Formula & Symmetry & Method & Remark & Result & lab value \\
\hline
Na$_2$Si$_2$S$_5$ & Cmcm, orthorhombic & r2SCAN & - & energy of formation -1.1 eV per atom & - \\
Cs$_2$HgPb & Cmcm, orthorhombic & HSE06 & - & calculated least direct gap 0.70 eV & - \\
C4N6 & Cmce & HSE06 & - & calculated band gap 3.0 eV & - \\
KNiAs & P4/nmm, tetragonal & r2SCAN & - & energy of formation -0.4 eV per atom & - \\
MgRh$_4$Zn$_3$ & P4/mmm, tetragonal & r2SCAN & - & density 9.64 g/cm³; energy above competing phases -3 meV/atom; cohesive energy 3.93 eV/atom; states at Fermi level 0.49 per eV per atom & - \\
CsFeO$_2$ & Pnma, orthorhombic & r2SCAN+U & - & lead of parallel spins over the best other order -360 meV per magnetic atom & - \\
LiCeO$_2$ & P2$_1$/c, monoclinic & r2SCAN+U & the magnetic order is undecided & net moment 0.2 μB per atom & - \\
LaNi$_2$Al$_3$ & Cmcm, orthorhombic & PBE & - & energy of formation -0.6 eV per atom & - \\
BaTe$_2$ & I4/mcm, tetragonal & rev-vdW-DF2 & - & density 5.67 g/cm³; energy above competing phases 6 meV/atom & - \\
(H$_3$O)$_2$NaAl$_3$F$_{12}$ & Pmna, orthorhombic & r2SCAN+rVV10 & - & density 2.49 g/cm³; energy above competing phases 29 meV/atom; cohesive energy 4.53 eV/atom & - \\
CaIBr & Imma, orthorhombic & r2SCAN+rVV10 & - & volume 38 Å³ per atom & - \\
LiCrS2 & I41/amd & PBE & - & calculated least direct gap 0.30 eV & - \\
LuMn$_6$GaSn$_5$ & P$\bar{6}$m2, hexagonal & r2SCAN & - & net moment 0.0 μB per atom & - \\
Zn$_2$(BO$_3$)(OH) & P2$_1$, monoclinic & r2SCAN & - & energy of formation -1.8 eV per atom & formation enthalpy = -1.963 eV/atom (powder, solution calorimetry in hydrochloric acid) \\
BaCaSc2O5 & P4/mmm & PBE & - & net moment 0.0 μB per atom & - \\
PtS$_2$ & Fd$\bar{3}$m, cubic & mBJ & - & calculated excess of the least direct gap over the band gap in mBJ 0.07 eV & - \\
ZnP$_4$ & P4$_1$2$_1$2, tetragonal & r2SCAN & - & net moment 0.0 μB per atom & - \\
FeCoP$_3$Se & P$\bar{1}$, triclinic & r2SCAN & - & volume 14 Å³ per atom & - \\
kesterite-type Cu$_2$ZnSiTe$_4$ & - & PBE & - & calculated least direct gap 0.41 eV & Cu2ZnSiTe4 (stannite, I-42m): band gap = 1.47 eV (300 K, direct) \\
CaMgP$_2$Se$_6$ & R3, rhombohedral & r2SCAN+rVV10 & - & density 3.92 g/cm³; energy above competing phases 28 meV/atom; cohesive energy 3.60 eV/atom & - \\
BaNi$_2$F$_7$ & R$\bar{3}$m, rhombohedral & r2SCAN+U & the magnetic order is undecided & net moment 0.3 μB per atom & - \\
KNaV$_2$N$_4$ & P2$_1$/m, monoclinic & r2SCAN+rVV10 & - & bulk modulus 92 GPa & - \\
Ba2ZnWO6 & P63mc & r2SCAN & - & net moment 0.0 μB per atom & - \\
Nb$_4$MoC$_5$ & I4/m, tetragonal & PBE & - & net moment 0.0 μB per atom & - \\